formula, symmetry, system, method, remark, result, experiment
hexagonal C₃Ta₅, "P6₃/mcm, no. 193", -, PET-OMat-S (machine-learned potential), -, E_f 0.1 eV/atom, -
SnSiO4, I41md, -, DFT (PBEsol), -, "calculated direct gap E_g,dir 2.396 eV", -
AuCu3Sn4, P-3m1, +2.4% shear strain between [11-20] and [1-100], PBEsol+D3(BJ), -, mean density of states in a window of roughly ±0.2 eV centred on E_F 0.355 states/eV per atom, -
tetragonal AgAlO₂, "I4mm, no. 107", under an applied pressure of 8 GPa, DFT-LDA, -, mean density of states in a window of roughly ±0.2 eV centred on E_F 0.217 states/eV per atom; Fermi-surface average of v_F 3.231 10⁵ m/s, -
rhombohedral BF₂O₃RbZn₂, "R32, no. 155", -, DFT (PBE), -, E_f -2.2 eV/atom, -
cubic perovskite NbO₃Sr, -, -2.4% isotropic strain within the (001) plane, DFT (PBEsol), doubtful, E_strain 19.95 meV atom⁻¹, -
L21 InMnNi₂, -, -, DFT (PBEsol), doubtful: it includes the strain energy of another functional's geometry, E_f -0.1 eV/atom, "formation enthalpy -98 kJ/mol (give or take 0.021, by direct reaction calorimetry)"
MgCo3O4, Cm, -, rigid-ion Morse (force field), -, VRH shear modulus G 32.59 GPa; E_Hill 89.48 GPa; Poisson's ratio (Voigt–Reuss–Hill average) 0.373; longitudinal sound speed in the polycrystalline material 5.919 km s⁻¹; transverse elastic wave velocity in the polycrystal 2.666 km s⁻¹; Debye temperature (elastic) 391.0 K, -
orthorhombic AlN₂Sb, "Pmc2₁, no. 26", -, PET-OMat-S (machine-learned potential), without LO-TO splitting, top zone-centre optical mode 752 cm⁻¹, -
rhombohedral Bi, -, applied [0001]–[112̄0] shear of +4.5%, DFT (r2SCAN), -, E_strain 2.642 meV atom⁻¹; shear component of the stress tensor 0.498 GPa, -
rhombohedral Al₂NP, "R3m, no. 160", uniaxially strained by +0.5% along [11̄00], DFT (r2SCAN), -, "E_strain 0.178 meV atom⁻¹; σ (uniaxial, tension positive) 0.846 GPa", -
tetragonal Ca₃Cl₂Ga₂O₅, "I4/mmm, no. 139", -, SevenNet-0+D3(BJ) (machine-learned potential), -, B_0 83 GPa, -
orthorhombic Ba₂O₆PbTi, "Amm2, no. 38", uniaxially strained by -3% along [100], DFT (PBEsol), -, m_e* 0.82 m0, -
rhombohedral GeO₃Ti, "R3̄, no. 148", -1% isotropic strain within the (0001) plane, MS2, -, hole effective mass (harmonic mean over directions) 0.597 m0, -
trigonal Cd₂CuO₆Zn₃, "P3m1, no. 156", -, DFT (PBE), -, E_f -1.1 eV/atom, -
Ta2NbAsO10, Amm2, -1.5% biaxial strain in the (001) plane, DFT (PBE), -, maximum first-shell bond length around oxygen 1.987 Å; (001) out-of-plane strain 0.978 %, -
Sr3HfZr2O9, P4/mmm, -, SevenNet-0 (machine-learned potential), without LO-TO splitting, top zone-centre optical mode 783 cm⁻¹, -
cubic NSc, -, +3% isotropic strain within the (001) plane, B3LYP, -, calculated band gap 1.3 eV, unstrained NSc (Fm-3m): band gap 0.9 eV
orthorhombic BaHf₂O₆Sr, "Cmmm, no. 65", uniaxially strained by +0.75% along [100], HSE06@PBE, -, "calculated direct gap E_g,dir 5.563 eV", -
tetragonal BaO2, I4/mmm, -, DFT (r2SCAN), -, hole effective mass (harmonic mean over directions) 2.870 m0, -
Zr2S3Se, P-3m1, -, DFT-LDA, doubtful: the gap is so narrow that the bands may be inverted, hole effective mass (harmonic mean over directions) 0.269 m0, -
ordered GeS₀.₅Se₀.₅, -, "2D sheet, +2% uniaxial strain along the shortest lattice vector", CHGNet 0.3.0 (machine-learned potential), doubtful: it relaxed to a cell whose proportions differ from the given one's by over 8%, lowest optical phonon frequency at Γ (imaginary shown as negative) 40.87 cm⁻¹, -
cubic In₃La, "Pm3̄m, no. 221", -, DFT (PBE), doubtful, Fermi-surface average of v_F 5.941 10⁵ m/s, -
monoclinic BaBiO₃, "C2/m, no. 12", +1% isotropic strain within the (100) plane, PBE+D3(BJ), -, mean density of states in a window of roughly ±0.2 eV centred on E_F 0.047 states/eV per atom; E_strain 2.321 meV atom⁻¹; mean in-plane stress σ_∥ (positive = tensile) 2.135 GPa, -